Calculated properties

Ba3SrBi2 (space group Immm), (100) surface, 8.0 Å film by DFT (PBEsol) → density of states within about 0.2 eV of the Fermi level 0.480 states/eV per atom
ordered Sn$_{0.375}$Si$_{0.625}$ (space group P3m1), Ga on the Si site (Ga$_{Si}$) (site 4 of 5), substitution level 1/20 by DFT (PBEsol) → lattice constant a 4.067 Å, lattice constant c 13.86 Å, mean distance from the doped site to its 4 nearest neighbours 2.501 Å, change in volume per atom 0.266 %
hcp Zn (space group P63/mmc), (10-10) surface, 9.2 Å film by PET-OMAD-S (machine-learned potential) → surface energy 0.7 J/m² [experiment: Zn (P63/mmc): mean surface energy = 0.83 J/m² (at melting point)]
ordered CdS$_{0.25}$Se$_{0.75}$ (space group P3m1), neutral vacant S site (Va$_{S}$), 32-atom supercell by DFT (r2SCAN) → theoretical widest gap near the Fermi level 1.485 eV, theoretical gap between filled and empty levels 1.485 eV
intermetallic Ni$_2$CuZn (110) (space group Fm$\bar{3}$m), slab thickness = 6.1 Å by DFT (PBE) → mean distance to the nearest neighbour 2.445 Å, distance between the film's outermost nuclei 4.177 Å, shortest distance between two atoms 2.409 Å
CuAl3 (space group C2/m) by DFT (PBE) → density of states within about 0.4 eV of the Fermi level 0.337 states/eV per atom
Al4P3As (space group Cm), (010) surface, 9.8 Å film by DFT (r2SCAN) → surface energy 1.0 J/m²
HfSSe, neutral S-on-Se antisite defect (S$_{Se}$) in a sheet, 36-atom supercell by DFT (PBEsol) → electron affinity 5.2 eV
ordered In$_{0.6}$Al$_{0.4}$P (100) (space group I$\bar{4}$m2), slab thickness = 4.0 Å by DFT (PBE) (remark: doubtful: it includes the strain energy of another functional's geometry) → surface energy 0.6 J/m²
GeOs$_3$RuSn$_3$ (space group P1) by DFT (PBE) → formation energy 0.4 eV per atom
titanium nitride (TiN) by DFT (PBEsol) (remark: doubtful: it includes the strain energy of another functional's geometry) → formation energy -1.9 eV per atom [experiment: formation enthalpy = -336.4 kJ/mol, or -1.743 eV/atom (cubic, 298 K)]
BaClK$_3$Se$_2$ (space group P4/mmm), I on the Cl site (I$_{Cl}$), substitution level 1/4 by DFT (r2SCAN) → theoretical widest gap near the Fermi level 1.339 eV, theoretical gap between filled and empty levels 1.339 eV
titanium silicide (TiSi$_2$), (001) slab, approximately 9 Å thick by DFT (PBE) → work function 3.7 eV
ordered Ge$_{0.5}$Si$_{0.5}$O$_2$ (110) (space group C222$_1$), slab thickness = 10.2 Å by HSE06@PBE → theoretical band gap 5.8 eV
tantalum vanadium carbide (Ta$_2$VC$_3$) (space group I4/mmm) by DFT (PBE) → density of states within about 0.4 eV of the Fermi level 0.433 states/eV per atom, shear modulus (Hill average) 209.9 GPa, Young's modulus (Hill average) 513.2 GPa, elastic constant C11 607.8 GPa, elastic constant C12 233.2 GPa, elastic constant C13 116.3 GPa
ordered Mg$_{0.2}$Zn$_{0.8}$O (space group I$\bar{4}$) by DFT (PBEsol) → lowest optical phonon at the zone centre (negative if imaginary) 130.4 cm⁻¹
intermetallic NiPt (100) (space group C2/m), slab thickness = 13.1 Å by DFT (PBEsol) → density of states within about 0.2 eV of the Fermi level 1.667 states/eV per atom, spin polarisation near the Fermi level -67.58 %, largest spin moment on one atom 0.827 μB
Ga$_2$NP (11$\bar{2}$0) (space group R3m), slab thickness = 5.3 Å by PET-OMat-S (machine-learned potential) → surface energy 0.7 J/m²
orthorhombic FeS$_2$, neutral Fe-on-S antisite defect (Fe$_{S}$), biaxially strained by +2% in the (001) plane, supercell of 24 atoms, iron-rich by SevenNet-0 (machine-learned potential) → formation energy 1.6 eV
rubidium sulfide (Rb$_2$S$_3$) (space group Cmc2$_1$), (100) facet, slab thickness = 3.8 Å by DFT (PBE) → mean distance to the nearest neighbour 2.521 Å, distance between the film's outermost nuclei 3.374 Å, shortest distance between two atoms 2.089 Å
gold aluminum vanadium oxide (AuAlV$_2$O$_7$) (space group C2), W on the vanadium site (W$_{V}$), substitution level 1/6 by DFT (PBEsol) → theoretical widest gap near the Fermi level 1.518 eV, theoretical gap between filled and empty levels 0.000 eV
hexagonal Na$_3$Sb (0001) (space group P6$_3$/mmc), slab thickness = 18.9 Å by DFT (PBEsol) → electron affinity 2.3 eV [experiment: Na3Sb (P63/mmc): electron affinity = 2.1 eV]
Ca3AsPO8 (space group R3m) by DFT (PBE) → volume 13 Å³ per atom
platinum gallium antimonide (Pt$_2$GaSb) (space group Pmn2$_1$), (100) facet, slab thickness = 3.8 Å by DFT (PBEsol) → density of states within about 0.2 eV of the Fermi level 0.606 states/eV per atom
lead zirconium titanium oxide (Pb$_2$ZrTiO$_6$) (space group I4mm) by PBE+U → volume 14 Å³ per atom
ordered In$_{0.2}$Ga$_{0.8}$P (space group Imm2) by DFT (PBE) → bulk modulus 72 GPa
Cd4SSeTe2 (space group Pm, monoclinic), chlorine on the sulfur site (Cl_{S}), sublattice concentration 1/4 by DFT (PBEsol) → lattice constant a 7.189 Å, lattice constant b 4.452 Å, lattice constant c 7.701 Å, mean distance from the doped site to its 4 nearest neighbours 2.871 Å, change in volume per atom 2.308 %
barium hafnium sulfide (BaHfS$_3$) (space group I4/mcm) by DFT (r2SCAN) → theoretical widest gap near the Fermi level 1.556 eV, theoretical gap between filled and empty levels 1.556 eV
chalcopyrite CuInS2 (space group I-42d), (110) surface, 5.9 Å film by hybrid DFT (HSE06) → theoretical band gap 2.0 eV [experiment: bulk CuInS2 (chalcopyrite, I-42d): band gap = 1.55 eV (single crystal, 4.2 K, photoluminescence)]
C$_2$SiTa (11$\bar{2}$0) (space group R3m), slab thickness = 9.6 Å by DFT (PBEsol) → work function 4.1 eV
CuGaI4 (space group I-4), Zn substituting for Cu, 1 in 5 by DFT (PBEsol) (remark: doubtful) → substitution energy 0.4 eV
zinc blende Si$_{0.5}$Ge$_{0.5}$ by GFN1-xTB (tight binding) → shear modulus (Hill average) 38.82 GPa, Young's modulus (Hill average) 99.57 GPa, elastic constant C11 114.0 GPa, elastic constant C12 57.40 GPa, elastic constant C44 47.97 GPa, Poisson's ratio (Hill average) 0.282